Calculated properties

According to r2SCAN, C8 Hf4 Sb1 Sc6 (space group P2/m) has a volume of 15.3 Å³ per atom.

According to r2SCAN+rVV10, Al7 Cs1 N6 O2 (space group I4̄m2) has a mass per unit volume of 3.92 g/cm^3, a formation energy with respect to competing phases of 114 meV per atom and an atomization energy per atom of 5.70 eV atom⁻¹.

According to r2SCAN, the (001) surface of VP2O7 (space group P-1) has a surface energy of 0.74 J/m2.

According to r2SCAN+rVV10, the (001) surface of KSrIr3Si3 (space group P4/nmm) has an electron work function of 2.18 eV.

According to r2SCAN, a (0001)-oriented surface of Na1 Nb1 S2 (space group P6₃/mmc) has an ionization potential (IP) of 2.02 eV.

At the r2SCAN+rVV10 level, Cd6 Cu11 Ru1 Se6 Si1 Sn5 Te18 (space group P1) shows a volume of 28.1 Å³ per atom.

According to r2SCAN, Li3Y7Ge2S8 (space group P1) has a formation energy from the elements of -1.91 eV atom⁻¹.

At the r2SCAN level, ScPt7 (space group Cmmm) shows a modulus of rigidity (G) of 87 GPa and a modulus of elasticity of 233 GPa.

At the r2SCAN level, CrZr15O7N17 (space group P1) shows a mass per unit volume of 5.69 g/cm^3, a formation energy with respect to competing phases of 59 meV per atom and an atomization energy per atom of 6.95 eV atom⁻¹.

According to r2SCAN+rVV10, Cd3 Ga1 Li4 (space group P4̄m2) has a formation energy from the elements of -0.28 eV atom⁻¹.

According to PBEsol, CaNiIr (space group Imma) has a formation energy from the elements of -0.35 eV atom⁻¹.

According to r2SCAN, Cu1 Ni12 V1 Zn2 (space group I4/mmm) has a modulus of rigidity (G) of 95 GPa and a modulus of elasticity of 247 GPa.

According to r2SCAN, Li3Ag2Sc3In2O10 (space group P-3m1) has a volume of 11.9 Å³ per atom.

At the r2SCAN level, the (321) surface of Sc7HfAg4Ga4 (space group P-43m) shows a surface energy of 1.48 J/m2.

According to r2SCAN, Cu1 Li5 O9 Si3 (space group P2₁) has a mass per unit volume of 2.99 g/cm^3, a formation energy with respect to competing phases of 41 meV per atom and an atomization energy per atom of 5.39 eV atom⁻¹.

At the r2SCAN level, As4 Nb12 O1 (space group I4̄2m) (non-spin-polarized) shows a formation energy from the elements of -0.54 eV atom⁻¹.

At the r2SCAN+rVV10 level, germanium (space group P4̄m2) shows a volume of 22.3 Å³ per atom. As measured, Ge (Fd-3m) has a volume of 22.64 Å³/atom (298 K, diffraction).

According to r2SCAN, ordered Zr₀.₂₅Ti₀.₇₅N (space group Pm3̄m) has a mass per unit volume of 5.89 g/cm^3, a formation energy with respect to competing phases of 74 meV per atom, an atomization energy per atom of 6.73 eV atom⁻¹ and a DOS(EF) of 0.41 per eV per atom.

According to r2SCAN, Ag1 Al1 V1 (space group P4/nmm) has a modulus of rigidity (G) of 68 GPa and a modulus of elasticity of 174 GPa.

According to r2SCAN, Fe2 Si2 Zr1 (space group I4/mmm) has a largest local moment of 2.55 μB, a Js of 0.83 T and a spin polarization ratio at the Fermi energy (absolute value) of 36 %.

At the r2SCAN+rVV10 level, a (001)-oriented surface of Ga1 In5 K1 Pt3 (space group Pmmn) shows a surface energy of 0.19 J/m2.

At the r2SCAN level, the (210) surface of Pd2GaSi (space group P21) shows a surface energy of 0.96 J/m2.

According to r2SCAN+rVV10, a (011̄3)-oriented surface of As2 Ca4 Te3 Zn2 (space group P3̄m1) has an ionization potential (IP) of 4.47 eV.

According to HSE06, magnesium orthotellurate (space group Ia3̄) has a theoretical minimum direct band gap of 4.30 eV, a mass per unit volume of 4.54 g/cm^3 and a formation energy with respect to competing phases of 29 meV per atom. Experimentally, Mg3TeO6 (rhombohedral Mg3TeO6 type, R-3) has a density of 4.47 g/cm³ (X-ray density).